Computed values

## stishovite (SiO2), neutral interstitial F, 24-site supercell, μ_O at the O-rich limit
SevenNet-0 (machine-learned potential) results
E_form: 3.8 eV

## Ta2O5(010) surface in Pmmn, orthorhombic, 19.5 Å thick film
GGA-PBE results
IP: 5.3 eV

## C54 TiGe2(100) surface in Fddd, orthorhombic, 7.6 Å thick film
GGA-PBE results
average nearest-neighbor distance ⟨dNN⟩: 2.521 Å
slab thickness between the outermost nuclei: 6.176 Å
min. internuclear distance: 2.427 Å

## Bi2Sb2SeSTe4, nanosheet
PBE+D3(BJ) results
electron affinity (EA): 4.5 eV

## dolomite (CaMgC2O6), Ga atom occupying a C lattice site, on 1 of 8 sublattice sites
r²SCAN results
a: 4.877 Å
lattice parameter c: 15.94 Å
average of the 3 shortest interatomic distances from the doping site: 1.758 Å
ΔV_atom/V_atom: 2.751 %

## ordered Mg0.5Zn0.5Se, film with its surfaces parallel to the (11-20) planes, ≈10 Å thick, Se → O substitution at the outermost Se sites
revPBE+D3(BJ) results
IP: 5.2 eV

## ZnCdGeSiO6 in R3
LDA results
mean atomic volume: 10 A^3/atom

## K3Sb in P63/mmc
GGA-PBEsol results
mean atomic volume: 42 A^3/atom
lab value: volume 42.02 Å³/atom (diffraction)

## L10 PtMn(101) surface, 8.9 Å thick film
r²SCAN results
remark: not the ground state
γ_surf: 1.5 J/m²

## BeO(001) surface in P42/mnm, tetragonal, 6.7 Å thick film
RPBE+D3 results
calculated band gap Eg: 5.9 eV
lab value: bulk BeO (wurtzite, P63mc): band gap 10.6 eV

## MnPS3 in C2/m, monoclinic, neutral S vacancy (site 1 of 2), 30 atoms/cell
LDA results
total spin moment per cell: 0.000 μB
maximum local spin moment: 4.508 μB

## 3C-SiC in F-43m, cubic
GGA-PBE results
compression modulus: 214 GPa
lab value: bulk modulus 225 GPa (cubic)

## ThCu2H2 in P6/mmm, neutral H vacancy, 30-atom cell, from the pure elements
LDA results
remark: doubtful: it includes the strain energy of another functional's geometry
E_form: 0.7 eV

## Se2S in C2, monoclinic
r2SCAN+D3(BJ) results
remark: doubtful
hole effective mass mh* harmonically averaged over directions: 0.378 m₀

## zircon ThGeO4(110) surface, 12.8 Å thick film
HSE06+D3(BJ) results
electron affinity (EA): 2.9 eV

## zinc-blende Si0.5Ge0.5(110) surface, H-passivated thin film, t = 3.9 Å
HSE results
electron affinity (EA): 2.5 eV

## Mo2SSe2Te in P3m1, trigonal, neutral Te-on-Mo antisite defect (next to 3 S and 3 Se), 24 atoms/cell
r2SCANh results
calculated largest eigenvalue gap in the neighborhood of the Fermi level: 0.510 eV
calculated energy separation between the highest filled and lowest empty states: 0.390 eV

## Ge2Si5 in Imm2, orthorhombic, P atom occupying a Ge lattice site (site 4 of 4), on 1 of 8 sublattice sites
MS2 results
remark: doubtful: it includes the strain energy of another functional's geometry
energy of substitution: 0.3 eV

## LiMgPdSn-type RuFeCoSi
LDA results
magnetization M: 1.1 μB/atom
lab value: saturation moment per atom 1.2 μB (5 K, isothermal magnetisation)

## ScAlO3 in R3c, rhombohedral
GGA-PBEsol results
remark: doubtful: it includes the strain energy of another functional's geometry
formation energy: -3.4 eV per atom

## Hf2N2O(101) surface in I4/mmm, tetragonal, 11.2 Å thick film
HSE06@PBE results
calculated band gap Eg: 3.6 eV

## CaSO4(110) surface in F-43m, cubic, 9.0 Å thick film
PBE+D4 results
remark: doubtful: it includes the strain energy of another functional's geometry
γ_surf: 0.4 J/m²

## CoNi3Ge2Si2 in Pm, monoclinic, Ga atom occupying a Ge lattice site (6-fold site), 25% Ga substitution
GGA-PBE results
density of electronic states g(E) within roughly 0.4 eV on either side of the Fermi level: 0.314 states/eV per atom

## rock-salt GaN in Fm-3m
GGA-PBEsol results
a: 4.223 Å
density ρ: 7.386 g/cm3
average nearest-neighbor distance ⟨dNN⟩: 2.111 Å
min. internuclear distance: 2.111 Å
lab value: GaN (zincblende, wurtzite): density 6.1 g/cm³ (300 K)

## Mg4TeSSe2 in P2/m, monoclinic
GGA-PBEsol results
mean atomic volume: 21 A^3/atom

## Ga2AlSb3(11-20) surface in P3m1, trigonal, 6.6 Å thick film
r²SCAN results
average nearest-neighbor distance ⟨dNN⟩: 2.654 Å
slab thickness between the outermost nuclei: 4.883 Å
min. internuclear distance: 2.639 Å

## ordered W0.5Mo0.5O3 in Amm2, orthorhombic, nanosheet, N = 2 layers
LDA results
remark: doubtful
work function φ: 8.3 eV

## PtAsBr in P3m1, trigonal, nanosheet, N = 2 layers
PBE+D3(BJ) results
average nearest-neighbor distance ⟨dNN⟩: 2.547 Å
thickness t measured between outermost atomic centres: 9.063 Å
average spacing between adjacent layers: 6.009 Å

## face-centered cubic Rh(001) surface, 15.2 Å thick film
GGA-PBEsol results
average nearest-neighbor distance ⟨dNN⟩: 2.652 Å
slab thickness between the outermost nuclei: 13.14 Å
min. internuclear distance: 2.626 Å

## ordered Hf0.5Ti0.5Si in P21/m, monoclinic
GGA-PBE results
a: 5.141 Å
lattice parameter b: 3.713 Å
lattice parameter c: 6.750 Å
∠(a, c) of the conventional cell: 90.96 deg

## SnGeSSe3 in Pm, monoclinic, nanosheet, N = 2 layers
rev-vdW-DF2 results
remark: doubtful
electron affinity (EA): 5.8 eV

## In5AlP4As2 in P3m1, trigonal, Si atom occupying an As lattice site (next to 4 In), on 1 of 8 sublattice sites
GGA-PBEsol results
remark: doubtful: the moment doesn't fit the electron count, so bands are partly filled on this k-mesh
total spin moment per cell: 0.556 μB
maximum local spin moment: 0.069 μB